First-principles data

We ran r²SCAN+rVV10 on RbLa2Ag3Te8 (P4mm) and found that its mean atomic volume is 30 Å³ per atom.
When BaGa2SiS6 (P1) is calculated with r²SCAN+rVV10, the mean atomic volume is 23 Å³ per atom.
When monoclinic ordered CuBSe0.5S1.5 (C2, #5) is calculated with r²SCAN+rVV10, the mean atomic volume is 15 Å³ per atom.
We ran DFT-r2SCAN on tetragonal BrCsO4 (I4_1/amd, #141) and found that its mean atomic volume is 20 Å³ per atom. Experimentally, it has a volume of 20.42 Å³/atom (diffraction).